Pd5Cu (P4/mmm) by DFT-r2SCAN => bulk modulus B 183 GPa
tetragonal Ca₃PbSe₄ (P4/mmm, no. 123) by MACE-MPA-0 (machine-learned potential) => bulk modulus B 48 GPa
trigonal NaLi₂AcSb₂ (P3̄m1, no. 164) by PET-OMat-S (machine-learned potential) => bulk modulus B 36 GPa
rhombohedral Sc₄PtNi₂Sn (R3̄m, no. 166), using the Sc₄PtNi₂Ga cell parameters by DFT-r2SCAN => bulk modulus B 139 GPa
beta-cristobalite SiO2 (I-42d) by PBEsol+D3(BJ) => bulk modulus B 24 GPa; vs experimental value: SiO2 (amorphous, silica glass): bulk modulus = 37 GPa
hexagonal KHF₂ (P6₃/mmc, no. 194), using the TlHF₂ cell parameters by Hartree-Fock => bulk modulus B 5 GPa; vs experimental value: unstrained KHF2 (I4/mcm): bulk modulus = 25.1 GPa (powder)
Ti6IrCu (I4/mmm) by PET-MAD-S 1.6 (machine-learned potential) => bulk modulus B 119 GPa
rhombohedral Sn₂Ge₅Se₇ (R3̄m, no. 166) by PET-OMAD-S (machine-learned potential) => bulk modulus B 61 GPa